formula	space group	case	theory	remark	computed band gap [eV]	measured
RbSn2Br5	I4/mcm, No. 140	-	r2SCANh	-	3.2	optical gap 3.08 eV (powder, 295 K, diffuse reflectance)
NaBa2Cu3S5	C2/m	-	hybrid DFT (HSE06)	-	1.7	-
3R-silver indium oxide	-	geometry: r2SCAN	B3LYP	-	2.0	band gap 1.9 eV (α, delafossite)
antiferroelectric potassium cyanide	-	-	BLYP	-	5.4	-
half-Heusler yttrium platinum antimonide	-	geometry: r2SCAN	hybrid DFT (HSE06)	-	0.8	band gap 0.16 eV (high-temperature resistivity)
Ba6Al4(B6O13)(B6O14)(BO3)2	P-1	on the r2SCAN structure	r2SCAN0	-	7.3	-
NaYTe4O10	P42/nbc	-	vdW-DF2	-	3.0	-
lithium trihydrogen selenite	Pc, No. 7	geometry: r2SCAN	r2SCAN's gap plus its shift to 300 K, by r2SCAN's harmonic phonons, and in part a learned potential's expansion of a structure that it relaxed and DFT didn't	-	3.7	optical gap 4.9 eV (single crystal, 298 K, approximate value, optical absorption edge)
FeCr2O4	Fd-3m	-	HSE06+D3	D3 may have made this false	3.0	FeCr2O4 (Fddd): band gap 2.5 eV (single crystal, 10 K, optical conductivity onset from reflectivity)
KCu3S2	C2/m, No. 12	-	PBE0	-	2.2	band gap 1.46 eV (powder, UV-vis absorption)
Gd2O3	Ia-3	-	HSE06+D3	-	5.2	band gap 5.4 eV (at an unstated temperature)
Sm4GaSbS9	Aea2	on the r2SCAN structure	B3LYP	4f levels left out	3.5	band gap 2.23 eV (orthorhombic)
rhombohedral antimony telluride	R-3m, No. 166	at the r2SCAN+rVV10 geometry	hybrid DFT (HSE06)	-	0.4	band gap 0.3 eV (300 K)
Tl4CdI6	P4/mnc, No. 128	at the r2SCAN+rVV10 geometry	HISS	-	2.8	band gap 2.8 eV
Nb3Br8	R-3m	-	DFT (r2SCAN)	-	0.6	optical gap 0.37 eV (layer-dimerized low-temperature phase, single crystal, FTIR transmission spectroscopy)
delta-yttrium sulfide	P21/m, No. 11	geometry: r2SCAN	hybrid DFT (HSE06)	-	2.4	band gap 2.58 eV (monoclinic)
wulfenite (lead molybdate)	I41/a, No. 88	-	r2SCAN+D3	D3 may have made this false	2.9	-
indium(III) chloride	C2/m, No. 12	-	r2SCAN0	-	6.3	-
chalcopyrite silver indium selenide	-	at the r2SCAN+rVV10 geometry	HSE06 with spin-orbit coupling	-	0.9	band gap 1.23 eV (chalcopyrite, 100 K, optical absorption)
ytterbium phosphate	I41/amd, No. 141	-	HSE06+D3	-	4.7	-
TlSe-type thallium monosulfide	-	at the r2SCAN+rVV10 geometry	HLE17	-	0.9	band gap 0.9 eV
LiBaB9O15	R-3c	on the r2SCAN structure	G0W0@r2SCAN, plus r2SCAN's shift by spin-orbit coupling	-	9.0	-
α-calcium hydride	-	-	SCAN	-	3.5	-
2H-tungsten diselenide	P63/mmc, No. 194	-	HSE06+D3	-	1.2	band gap 1.2 eV (layer-type)
SrTa2O6	Pnma	-	B3LYP	-	5.1	band gap 4.4 eV (orthorhombic)
Zn3P2S8	P-4n2, No. 118	geometry: r2SCAN	PBE0	-	4.2	band gap 3.12 eV (optical)
sulvanite-type copper niobium selenide	-	geometry: r2SCAN	LC-ωPBE	-	6.7	optical gap 2.17 eV (from a Tauc plot for direct transitions, at an unstated temperature, by diffuse reflectance, on a powder)
CsDyCdSe3	Cmcm	-	DFT (PBE)	4f levels left out	2.1	band gap 2.51 eV (single crystal, (001) face)
hexagonal yttrium orthoaluminate	P63/mmc, No. 194	-	PBE0	-	6.1	-
cubic nickel oxide	-	r2SCAN+U relaxed structure	r2SCAN+DMFT on the frontier bands at 600 K, paramagnetic	-	5.0	band gap 4.0 eV (rock-salt, approximate, gap for the d states)
rutile titanium dioxide	-	-	r2SCAN+D3	-	2.2	band gap 3.0 eV (rutile)
orthorhombic PdS2	Pbca	-	hybrid DFT (HSE06)	-	1.8	band gap 0.7 eV